Calculated properties

rock-salt calcium sulfide, pressurized to 1.5 GPa / r²SCAN / unit-cell edge length a 5.660 angstrom / crystal density 2.643 g/cm³ / average distance from each atom to its closest neighbor 2.830 angstrom / shortest S nearest-neighbour distance 2.830 angstrom / maximum distance from S to its first-shell neighbors 2.830 angstrom / (V − V0)/V0 -2.297 %; vs measured: CaS (cubic, Fm-3m) at ambient pressure: density = 2.6 g/cm³; CaS (rock salt, Fm-3m) at ambient pressure: a = 5.7 Å
Sr2TiCoO6 [P4/mmm], under uniaxial strain of +3% in the [001] direction / GGA-PBEsol / unit-cell edge length a 5.333 angstrom / unit-cell edge length c 3.973 angstrom / crystal density 5.554 g/cm³ / average distance from each atom to its closest neighbor 2.047 angstrom / shortest Sr nearest-neighbour distance 2.667 angstrom / maximum distance from Sr to its first-shell neighbors 2.739 angstrom
MgMnSe2 [Cm], +1.5% biaxial strain in the (001) plane / GGA-PBE / unit-cell edge length a 15.72 angstrom / lattice parameter b 4.297 angstrom / unit-cell edge length c 9.817 angstrom / crystal density 3.693 g/cm³ / average distance from each atom to its closest neighbor 2.570 angstrom / shortest Se nearest-neighbour distance 2.546 angstrom
Mo2Cr2CN3 [P3m1] / GGA-PBEsol / unit-cell edge length a 2.794 angstrom / unit-cell edge length c 10.66 angstrom / crystal density 8.065 g/cm³ / average distance from each atom to its closest neighbor 2.071 angstrom
TiPdSi2 [Pmc2_1] / GGA-PBEsol / unit-cell edge length a 3.728 angstrom / lattice parameter b 4.766 angstrom / unit-cell edge length c 6.542 angstrom / crystal density 6.013 g/cm³ / average distance from each atom to its closest neighbor 2.444 angstrom / shortest Pd nearest-neighbour distance 2.436 angstrom
Al3B5N4P4 [Cm], under uniaxial strain of -3% in the [100] direction / PBE+D3(BJ) / unit-cell edge length a 12.01 angstrom / lattice parameter b 2.809 angstrom / unit-cell edge length c 11.19 angstrom / crystal density 2.856 g/cm³ / average distance from each atom to its closest neighbor 1.708 angstrom / shortest Al nearest-neighbour distance 1.862 angstrom
ordered In0.5Ga0.5S [P-6m2], under uniaxial strain of +1.5% in the [0001] direction / PBE+D3(BJ) / unit-cell edge length a 3.722 angstrom / unit-cell edge length c 16.08 angstrom / crystal density 4.280 g/cm³ / average distance from each atom to its closest neighbor 2.442 angstrom / shortest S nearest-neighbour distance 2.383 angstrom / maximum distance from S to its first-shell neighbors 2.501 angstrom
Mg2SnSiN4 [I-4] / GGA-PBEsol / unit-cell edge length a 4.711 angstrom / unit-cell edge length c 8.798 angstrom / crystal density 4.277 g/cm³ / average distance from each atom to its closest neighbor 1.885 angstrom
ordered Zr0.25Ti1.75N [Cm] / GGA-PBEsol / unit-cell edge length a 9.942 angstrom / lattice parameter b 6.084 angstrom / unit-cell edge length c 4.971 angstrom / crystal density 5.329 g/cm³ / average distance from each atom to its closest neighbor 2.066 angstrom / β (conventional cell) 91.49 degrees
chlorine trifluoride [Cmc2_1] / rev-vdW-DF2 (remark: doubtful) / unit-cell edge length a 5.381 angstrom / lattice parameter b 7.304 angstrom
Co4Cr4Ge7 [I4/mmm] / GGA-PBE / unit-cell edge length a 12.70 angstrom / unit-cell edge length c 5.049 angstrom
NiHf2O5 [Cmcm] / PBE+U / unit-cell edge length a 4.006 angstrom / lattice parameter b 10.26 angstrom / unit-cell edge length c 10.41 angstrom
LaYCo4P4 [C2/m] / GGA-PBE / unit-cell edge length a 10.42 angstrom / lattice parameter b 3.900 angstrom / unit-cell edge length c 7.805 angstrom / crystal density 6.632 g/cm³ / average distance from each atom to its closest neighbor 2.394 angstrom / β (conventional cell) 112.0 degrees
La2ScAlO6 [P4/mmm] / GGA-PBEsol / unit-cell edge length a 3.929 angstrom / unit-cell edge length c 7.735 angstrom / crystal density 6.199 g/cm³ / average distance from each atom to its closest neighbor 2.072 angstrom
B5N2P3 [Imm2], under biaxial strain of +2% in the (010) plane / GGA-PBE / unit-cell edge length a 3.031 angstrom / lattice parameter b 14.72 angstrom / unit-cell edge length c 4.302 angstrom / crystal density 3.027 g/cm³ / average distance from each atom to its closest neighbor 1.739 angstrom / shortest B nearest-neighbour distance 1.595 angstrom
rock-salt zirconium nitride [Fm-3m], under uniaxial strain of +1% in the [111] direction / GGA-PBEsol / unit-cell edge length a 4.558 angstrom / crystal density 7.383 g/cm³ / average distance from each atom to its closest neighbor 2.279 angstrom / shortest N nearest-neighbour distance 2.279 angstrom / maximum distance from N to its first-shell neighbors 2.279 angstrom / average lateral strain -0.290 %; vs measured: unstrained ZrN (Fm-3m): density = 7290 kg/m³ (theoretical, fully dense); unstrained ZrN (fcc, Fm-3m): a = 4.6 Å
Ba3NiSi2O8 [C2/c] / PBE+U / unit-cell edge length a 9.779 angstrom / lattice parameter b 5.658 angstrom / unit-cell edge length c 14.64 angstrom / β (conventional cell) 90.30 degrees
ordered Ge0.5Si0.5O2 [Fmmm], pressurized to 12 GPa / GGA-PBE / unit-cell edge length a 5.445 angstrom / lattice parameter b 12.43 angstrom / unit-cell edge length c 12.93 angstrom / crystal density 2.500 g/cm³ / average distance from each atom to its closest neighbor 1.626 angstrom / shortest O nearest-neighbour distance 1.591 angstrom
AgCu11Al4 [P-4m2], under biaxial strain of +0.5% in the (001) plane / GGA-PBE / unit-cell edge length a 3.708 angstrom / unit-cell edge length c 15.19 angstrom / crystal density 7.274 g/cm³ / average distance from each atom to its closest neighbor 2.619 angstrom / shortest Cu nearest-neighbour distance 2.614 angstrom / maximum distance from Cu to its first-shell neighbors 2.753 angstrom
TiNbVN3 [Imm2], under uniaxial strain of -1.5% in the [100] direction / GGA-PBE / unit-cell edge length a 2.960 angstrom / lattice parameter b 4.292 angstrom / unit-cell edge length c 9.173 angstrom / crystal density 6.662 g/cm³ / average distance from each atom to its closest neighbor 2.093 angstrom / shortest Nb nearest-neighbour distance 2.147 angstrom
ordered Ta0.25Nb0.75Se2 [P2/m], under biaxial strain of +0.5% in the (100) plane / r²SCAN / unit-cell edge length a 5.857 angstrom / lattice parameter b 3.508 angstrom / unit-cell edge length c 13.19 angstrom / crystal density 6.685 g/cm³ / average distance from each atom to its closest neighbor 2.562 angstrom / shortest Nb nearest-neighbour distance 2.561 angstrom
nitinol [P4/nmm] / GGA-PBEsol / unit-cell edge length a 3.061 angstrom / unit-cell edge length c 5.608 angstrom / crystal density 6.733 g/cm³ / average distance from each atom to its closest neighbor 2.473 angstrom / shortest Ti nearest-neighbour distance 2.473 angstrom / maximum distance from Ti to its first-shell neighbors 3.061 angstrom; vs measured: TiNi (phase not stated): density = 6450 kg/m³, or 6.45 g/cm³
InGaScAlO6 [Cm], under biaxial strain of +0.75% in the (001) plane / GGA-PBE / unit-cell edge length a 13.09 angstrom / lattice parameter b 3.224 angstrom / unit-cell edge length c 5.983 angstrom / crystal density 4.741 g/cm³ / average distance from each atom to its closest neighbor 1.885 angstrom / shortest Sc nearest-neighbour distance 2.048 angstrom
LaAgOS [P3m1], at 1 GPa / GGA-PBEsol / unit-cell edge length a 4.121 angstrom / unit-cell edge length c 5.755 angstrom / crystal density 5.784 g/cm³ / average distance from each atom to its closest neighbor 2.386 angstrom / shortest Ag nearest-neighbour distance 2.392 angstrom / maximum distance from Ag to its first-shell neighbors 2.646 angstrom; vs measured: LaAgOS (P4/nmm) at ambient pressure: density = 6.3 g/cm³ (directly measured, not from X-ray cell, measured density)
BiCuSeO [P4/nmm] / r²SCAN / unit-cell edge length a 3.922 angstrom / unit-cell edge length c 9.021 angstrom / crystal density 8.794 g/cm³ / average distance from each atom to its closest neighbor 2.417 angstrom / shortest Bi nearest-neighbour distance 2.330 angstrom / maximum distance from Bi to its first-shell neighbors 2.330 angstrom; vs measured: a = 3.93, c = 8.932 Å (293 K, neutron powder diffraction), density = 8.9 g/cm³ (298 K, theoretical density from cell)
HfTiO4 [P-421m] / GGA-PBE / unit-cell edge length a 4.763 angstrom / unit-cell edge length c 6.214 angstrom / crystal density 6.840 g/cm³ / average distance from each atom to its closest neighbor 1.985 angstrom / shortest Ti nearest-neighbour distance 1.946 angstrom / maximum distance from Ti to its first-shell neighbors 2.036 angstrom; vs measured: HfTiO4 (Pbcn): density = 7.21 g/cm³
orthorhombic perovskite barium titanate, under biaxial strain of +1% in the (010) plane / GGA-PBEsol / unit-cell edge length a 4.002 angstrom / lattice parameter b 5.660 angstrom / unit-cell edge length c 5.762 angstrom / crystal density 5.934 g/cm³ / average distance from each atom to its closest neighbor 2.074 angstrom / shortest O nearest-neighbour distance 1.858 angstrom; vs measured: BaTiO3 (Amm2): a = 3.99, b = 5.669, c = 5.682 Å (diffraction, on the paper's own axes); unstrained BaTiO3 (P4mm): density = 6.02 g/cm³ (300 K)
4H-germanium [P6_3/mmc], under biaxial strain of +3% in the (0001) plane / GGA-PBEsol / unit-cell edge length a 4.136 angstrom / unit-cell edge length c 13.02 angstrom / crystal density 5.003 g/cm³ / average distance from each atom to its closest neighbor 2.478 angstrom / shortest Ge nearest-neighbour distance 2.463 angstrom / maximum distance from Ge to its first-shell neighbors 2.511 angstrom; vs measured: unstrained Ge (4-layer polytype, P63/mmc): a = 3.99, c = 13.107 Å (powder X-ray diffraction refinement); unstrained Ge (diamond cubic, Fd-3m): density = 5.36 g/cm³
Nb3Si [I-4], under biaxial strain of -1.5% in the (001) plane / GGA-PBE / unit-cell edge length a 10.15 angstrom / unit-cell edge length c 5.228 angstrom / crystal density 7.566 g/cm³ / average distance from each atom to its closest neighbor 2.587 angstrom / shortest Si nearest-neighbour distance 2.598 angstrom / maximum distance from Si to its first-shell neighbors 3.163 angstrom; vs measured: unstrained Nb3Si (Ni3P type): density = 7.3 g/cm³
Mn3Ti2Si3 [Ima2] / GGA-PBE / unit-cell edge length a 4.836 angstrom / lattice parameter b 9.156 angstrom / unit-cell edge length c 9.442 angstrom
AlB2-type lutetium disilicide, under biaxial strain of +1% in the (0001) plane / GGA-PBE / unit-cell edge length a 4.137 angstrom / unit-cell edge length c 3.753 angstrom / crystal density 6.899 g/cm³ / average distance from each atom to its closest neighbor 2.605 angstrom / shortest Lu nearest-neighbour distance 3.038 angstrom / maximum distance from Lu to its first-shell neighbors 3.038 angstrom; vs measured: unstrained LuSi2 (AlB2 type, P6/mmm): a = 3.745, c = 4.05 Å; unstrained LuSi2 (phase not stated): density = 7.8 g/cm³ (X-ray)
Y9Sc2InN12 [C2/m] / GGA-PBE / unit-cell edge length a 5.924 angstrom / lattice parameter b 10.26 angstrom / unit-cell edge length c 11.28 angstrom / crystal density 5.770 g/cm³ / average distance from each atom to its closest neighbor 2.380 angstrom / β (conventional cell) 100.1 degrees